Calculations on Rb<sub>3</sub>KH<sub>4</sub>Po<sub>4</sub> (space group Imm2, no. 44) with HISS (remark: doubtful) yield a computed min. direct gap of 0.874 eV.
Calculations on Ga3BP4 (space group R3m) with HSE yield a computed min. direct gap of 1.571 eV.
Calculations on NaAlPH (space group P63mc) (at 5 GPa) with AK13 yield a computed min. direct gap of 4.168 eV.
With HSE, we obtain for rubidium niobate (space group R3m, #160) a computed min. direct gap of 5.111 eV.
With HSE, we obtain for Mg5S3SeTe (space group Imm2) (+6.75% shear strain between [100] and [010]) a computed min. direct gap of 2.793 eV, an energy relative to the unstrained structure of 4.383 meV per atom and a shearing stress (τ) of 0.825 GPa.
Calculations on In$_3$GaP$_3$As (space group Pm, #6) (-0.75% biaxial strain in the (001) plane) with r²SCAN yield a computed min. direct gap of 0.877 eV.
With rMGGAC, we obtain for BeCdHgSe$_3$ (space group P3m1, #156) (on the lattice of BeCdHgS3) a computed min. direct gap of 1.792 eV.
Calculations on ordered CdS$_{0.2}$Te$_{0.8}$ (space group I$\bar{4}$, #82) (+2.25% shear strain between [001] and [110]) with GGA-PBEsol yield a computed min. direct gap of 0.613 eV.
With HSE12s, we obtain for GeSi5 (space group Imm2) a computed min. direct gap of 1.614 eV.
With HSE, we obtain for InAl$_3$AsBi$_3$ (space group Amm2, #38) (on the lattice of InAl3AsSb3) a computed min. direct gap of 0.410 eV.
With rSCAN, we obtain for LiGeNO (space group R3m, #160) a computed min. direct gap of 2.978 eV.
Calculations on Sc$_2$InAlN$_4$ (space group Pm, #6) (+1.5% biaxial strain in the (010) plane) with GW (G₀W₀@HSE06) yield a computed min. direct gap of 3.133 eV.
Experiment gives In0.25Ga0.75N (alloy, wurtzite, P63mc) a band gap of 2.71 eV (film, spectroscopic ellipsometry). Calculations on InGa3N4 (space group Amm2) (+2% biaxial strain in the (001) plane) with GLLB-SC yield a computed min. direct gap of 1.635 eV.
Calculations on LaScIn$_2$N$_4$ (space group C2/m, #12) (on the lattice of YScIn2N4) with r²SCAN yield a computed min. direct gap of 2.090 eV.
With HSE06+D3(BJ), we obtain for SbS2 (space group C2/m) (-0.5% biaxial strain in the (001) plane) a computed min. direct gap of 1.042 eV, an energy relative to the unstrained structure of 0.374 meV per atom and a ⟨σ$_∥$⟩ (tension positive) of -0.559 GPa.
With r²SCAN, we obtain for In$_6$Si$_5$ (space group R$\bar{3}$c, #167) a computed min. direct gap of 0.395 eV.
Calculations on Mg$_2$CdO$_3$ (space group I4/mmm, #139) with GGA-PBEsol yield a computed min. direct gap of 2.436 eV.
Calculations on CdInGaTe$_2$S$_2$ (space group P1, #1) with GGA-PBEsol yield a computed min. direct gap of 0.986 eV.
In experiments on unstrained MgSe (zinc blende, F-43m), the band gap is 4.05 eV (300 K). With HSE12, we obtain for zinc-blende magnesium selenide (+2.4% biaxial strain in the (001) plane) a computed min. direct gap of 3.778 eV.
With HSE, we obtain for B$_5$N$_3$PAs (space group Imm2, #44) (+4.5% biaxial strain in the (100) plane, other dimensions held) a computed min. direct gap of 1.214 eV.
Calculations on Cu$_2$CdSnS$_2$Se$_2$ (space group Fmm2, #42) with HSE yield a computed min. direct gap of 0.858 eV.
Experimentally, BaTa2O6 (tetragonal, P4/mbm) has a band gap of 3.8 eV. With r2SCAN+rVV10, we obtain for barium metatantalate (space group C2/m, #12) a computed min. direct gap of 4.619 eV.
Calculations on SnGe$_2$S$_6$ (space group C2/c, #15) (on the lattice of SnGe2Se6) with HSE yield a computed min. direct gap of 2.677 eV.
With optB86b-vdW, we obtain for Na$_2$Sn$_2$O$_5$ (space group C2/m, #12) a computed min. direct gap of 1.254 eV.